First-principles data

HfV2C2 in Immm was studied in MS-B86bl, where its mean atomic volume equals 12.1 A^3/atom.
Within r²SCAN+rVV10, GeSb₂S₄ in R3m is found to have a theoretical direct gap Eg,dir of 0.231 eV.
Within DFT-r2SCAN, Ga₄Al₃N₄As₃ in Imm2 is found to have a theoretical density of 5.054 g/cm3, an average distance from each atom to its closest neighbor of 2.100 Å, a unit cell dimension a of 3.536 Å, a b-axis lattice constant of 3.543 Å, a unit cell dimension c of 33.61 Å and a ⟨d⟩ from the N site to its 4 NNs of 2.004 Å.
Within DFT-PBEsol, wurtzite magnesium sulphide is found to have a CBM effective mass of 0.25 m0.
SrAu₃Al₂ in P6/mmm was studied in DFT-HSE06 (remark: doubtful), where its electronic density of states near the Fermi level (within about 0.2 eV) equals 0.398 states/eV per atom.
ordered TiGe₀.₄Si₀.₆ in P2/m was studied in DFT-PBEsol, where its mean atomic volume equals 14.6 A^3/atom.
Within PET-OMat-S (machine-learned potential), Mo3Rh2Ni in P-6m2 is found to have a G_Hill of 59.69 GPa, an isotropic Young's modulus in the Voigt–Reuss–Hill (VRH) scheme of 164.6 GPa, an elastic stiffness constant C11 of 280.5 GPa, an elastic stiffness constant C12 of 224.3 GPa, an elastic stiffness constant C13 of 161.2 GPa and an elastic stiffness constant C33 of 386.5 GPa.
Within PET-MAD-S 1.6 (machine-learned potential), PbHgSSe in R-3m is found to have an elastic stiffness constant C11 of 68.28 GPa, an elastic stiffness constant C12 of 62.76 GPa, an elastic stiffness constant C13 of 44.95 GPa, an elastic stiffness constant C33 of 83.90 GPa and an elastic stiffness constant C44 of -1.21 GPa.
BaBi₂PdO₅ in P4/mbm was studied in SevenNet-0 (machine-learned potential) (remark: without LO-TO splitting), where its maximum zone-center phonon frequency (no LO-TO splitting) equals 544 1/cm.
Within PET-OMat-S (machine-learned potential), Ni₅Al₆ in Immm (remark: without LO-TO splitting) is found to have a maximum zone-center phonon frequency (no LO-TO splitting) of 370 1/cm.
Within DFT-r2SCAN, UPt₂P₂ in P4/nmm is found to have a mean atomic volume of 17.4 A^3/atom.
TaCo2 in Fd-3m (-4.5% uniaxial strain along [111]) was studied in SevenNet-l3i5 (machine-learned potential), where its mean atomic volume equals 12.5 A^3/atom. Experimentally, unstrained TaCo2 (Fd-3m) has a volume of 12.59 Å³/atom (diffraction).
Ag3PSe4 in Pmn21 (-3% biaxial strain in the (001) plane) was studied in DFT-HSE06 (remark: doubtful: this method may have relaxed the cell to another structure than the given one), where its theoretical direct gap Eg,dir equals 1.348 eV, its strain energy equals 9.091 meV/atom and its average in-plane stress (tensile positive) equals -1.843 GPa.
Within PET-OMat-S (machine-learned potential), Co₃Ni₂Si₅ in P4/mmm is found to have an elastic stiffness constant C44 of 58.34 GPa and a ν_VRH of 0.426.
β-Y₂NCl₃ (uniaxially strained by -1.2% along [010]) was studied in DFT-PBEsol, where its CBM effective mass equals 1.39 m0.
GaNbO4 in C2/m was studied in DFT-r2SCAN, where its mean atomic volume equals 12.5 A^3/atom. When GaNbO4 (C2) is measured, the volume is 12.59 Å³/atom (diffraction).
CTe2 in P42/mnm was studied in rVV10 (remark: doubtful: two programs disagree under rVV10), where its theoretical direct gap Eg,dir equals 1.201 eV.
Within SCAN+rVV10, MgTiAg₄ in Cmmm (uniaxially strained by -0.75% along [100]) is found to have an electronic density of states near the Fermi level (within about 0.2 eV) of 0.413 states/eV per atom.
Within SG4, Ba₅Ga₅Sn in P6̄m2 ((0001) biaxial strain, ε = +2.4%) is found to have an electronic density of states near the Fermi level (within about 0.4 eV) of 0.428 states/eV per atom.
Hf₆CrSn₂ in P6̄2m was studied in MS1, where its mean atomic volume equals 20.5 A^3/atom.
Within DFT-PBEsol, tungsten diarsenide in C2/m ((100) biaxial strain, ε = +1.2%) is found to have an optical reflectance for 589 nm light of 48.00 %, a refractive index at a wavelength of 589 nm of 4.340, an optical extinction coefficient at a wavelength of 589 nm of 2.207, a refractive index at a wavelength of 193 nm of 1.789 and an optical extinction coefficient at a wavelength of 193 nm of 3.058.
Within DFT-HSE06, ordered Cd₀.₃₇₅Hg₀.₁₂₅Zn₀.₅Se in R3m is found to have a theoretical bandgap of 1.13 eV.
Within SevenNet-l3i5 (machine-learned potential), Ag₃RuF₇ in Cm is found to have a mean atomic volume of 15.6 A^3/atom.
Within RS-DDH, NaCdI₃ in R3̄ (+2% biaxial strain in (0001), no Poisson relaxation) is found to have a theoretical bandgap of 3.71 eV.